First-principles data

Calculations on a F_O center (2-fold site) in Ba₅V₅O₁₄ (P-3m1) (1 of 14 replaced) with DFT-r2SCAN yield a unit-cell parameter a of 5.787 Å, a lattice parameter c of 12.09 Å, an average distance from the dopant atom to the nearest neighboring atom of 1.911 Å and a change in average atomic volume of 0.952 %.
Calculations on a Sn_In center in MgZr₄InC₂ (P-6m2) (1 of 4 replaced) with DFT-r2SCAN yield a unit-cell parameter a of 3.349 Å, a lattice parameter c of 15.44 Å, an average distance from the impurity site to the 12 nearest atoms of 3.257 Å and a change in average atomic volume of -0.216 %.
With DFT-r2SCAN, we obtain for tetragonal tungsten monoboride a unit-cell parameter a of 3.129 Å, a lattice parameter c of 16.90 Å, a mass per unit volume of 15.63 g cm⁻³, an average nearest-neighbor distance ⟨d_NN⟩ of 2.102 Å and a smallest interatomic separation of 1.888 Å. As measured, it has a = 3.115, c = 16.93 Å (diffraction) and a density of 15730 kg/m³ (tetragonal).
With DFT-r2SCAN, we obtain for Cd substituting for Al (site 4 of 4) in GaAl7As8 (Amm2) (1 in 21) a unit-cell parameter a of 4.018 Å, a lattice parameter b of 16.05 Å, a lattice parameter c of 11.44 Å, an average distance from the impurity site to the 4 nearest atoms of 2.607 Å and a change in average atomic volume of 0.804 %.
With DFT-r2SCAN, we obtain for SrNiCu₂Ga₄ (R-3m) a unit-cell parameter a of 4.117 Å and a lattice parameter c of 28.03 Å.
Calculations on YScIn₂N₄ (P2₁/m) with DFT-HSE06 yield a unit-cell parameter a of 5.677 Å, a lattice parameter b of 3.312 Å, a lattice parameter c of 10.95 Å, a mass per unit volume of 6.860 g cm⁻³, an average nearest-neighbor distance ⟨d_NN⟩ of 2.296 Å and an angle β between the conventional lattice vectors a and c of 99.36 deg.
Calculations on a Cu_Pt center (next to 4 Mg and 8 Pt) in MgPt₆Ga (P4/mmm) (1 of 24 replaced) with DFT-r2SCAN yield a unit-cell parameter a of 3.924 Å, a lattice parameter c of 7.774 Å, an average distance from the impurity site to the 12 nearest atoms of 2.756 Å and a change in average atomic volume of -0.502 %.
With DFT-r2SCAN, we obtain for Se substituting for B in Ir3NiB3 (R-3) (8.33% Se) a unit-cell parameter a of 6.265 Å, a lattice parameter c of 14.14 Å, an average distance from the impurity site to the 8 nearest atoms of 2.553 Å and a change in average atomic volume of 4.586 %.
With DFT-r2SCAN, we obtain for Nb₄ReMo (P2/m) a unit-cell parameter a of 4.552 Å, a lattice parameter b of 4.555 Å, a lattice parameter c of 5.400 Å, a mass per unit volume of 10.69 g cm⁻³, an average nearest-neighbor distance ⟨d_NN⟩ of 2.767 Å and an average distance from Re to its 8 nearest neighbors of 2.768 Å.
Calculations on a Sn_P center in Ag₃PSe₄ (P-43n) (1 of 4 replaced) with DFT-r2SCAN yield a unit-cell parameter a of 7.299 Å, an average distance from the impurity site to the 4 nearest atoms of 2.508 Å and a change in average atomic volume of 1.672 %.
With DFT-HSE06, we obtain for a Se_S center (site 1 of 2) in Cd₂OS (Cm) (Se doping level: 12.5%) a unit-cell parameter a of 12.89 Å, a lattice parameter b of 3.891 Å, a lattice parameter c of 6.645 Å, an average distance from the impurity site to the 4 nearest atoms of 2.624 Å and a change in average atomic volume of 0.724 %.
With DFT-r2SCAN, we obtain for Si substituting for P in chalcopyrite ZnGeP2 (I-42d) (1 in 16) a unit-cell parameter a of 5.439 Å, a lattice parameter c of 10.81 Å, an average distance from the impurity site to the 4 nearest atoms of 2.380 Å and a change in average atomic volume of 0.430 %.
With DFT-r2SCAN, we obtain for Pd₂Ge (I4/mmm) a unit-cell parameter a of 4.000 Å, a lattice parameter c of 6.163 Å, a mass per unit volume of 9.615 g cm⁻³, an average nearest-neighbor distance ⟨d_NN⟩ of 2.525 Å and a smallest interatomic separation of 2.525 Å. Experiment gives Pd2Ge (Fe2P type, P-62m) a density of 10.69 g/cm³ (X-ray density).
With DFT-r2SCAN, we obtain for a Ca_Pt center in moncheite (platinum ditelluride) (1 of 18 replaced) a unit-cell parameter a of 4.051 Å, a lattice parameter c of 5.665 Å, an average distance from the impurity site to the 6 nearest atoms of 3.039 Å and a change in average atomic volume of 3.782 %.
Calculations on ScPt₂Ag (I4/mmm) with DFT-r2SCAN yield a unit-cell parameter a of 4.116 Å and a lattice parameter c of 7.778 Å.
Calculations on diamond (carbon) with DFT-r2SCAN yield a unit-cell parameter a of 3.560 Å, a mass per unit volume of 3.536 g cm⁻³, an average nearest-neighbor distance ⟨d_NN⟩ of 1.542 Å and an average distance from C to its 4 nearest neighbors of 1.542 Å. In the lab, it shows a = 3.57 Å (diamond, natural diamond) and a density of 3.5 g/cm³ (diamond (bort)).